First-principles data

r²SCAN gives Zn2Al2O5 (R3m) a bulk modulus B of 194 GPa.

r²SCAN gives wurtzstannite CZTS a bulk modulus B of 76 GPa. As measured, Cu2ZnSnS4 (ordered kesterite, I-4) has a bulk modulus of 74 GPa (300 K, high-pressure powder XRD).

PBEsol gives alpha-diplatinum silicide a bulk modulus B of 231 GPa.

PBEsol gives CaW₂B₆ (Immm, #71) a bulk modulus B of 238 GPa.

r²SCAN predicts that ordered Ba₀.₅Sr₀.₅MoO₃ (P4/mmm, #123) has a bulk modulus B of 186 GPa.

r²SCAN gives GdSeF (P4/nmm, #129) a bulk modulus B of 98 GPa.

r²SCAN gives Hf₂CuSi₄ (Cmcm, #63) a bulk modulus B of 140 GPa.

r2SCAN+rVV10 predicts that DyICl₂ (C2/m, #12) has a bulk modulus B of 14 GPa.